DFT results

Compound  Space group  Functional  Volume [Å³ per atom]  experimental value
RhSBr  Pmmn  optB86b-vdW  21.9  -
CeTh₂O₆  #164  DFT-r2SCAN  14.2  -
Li₄CuFe₃O₈  #166  r2SCAN+U  9.0  -
Rb₂SnAs₂  #72  DFT-HSE06  37.1  volume = 36.15 Å³/atom (diffraction)
Cs₂MgTeS  #46  HSEsol  38.2  -
MnTlAs  P4/nmm  DFT-PBE  24.4  -
Mn₃(NH₃)S₃  #11  r2SCAN+rVV10  13.3  -
LiCo₂O₄  #15  r2SCAN+U  9.0  -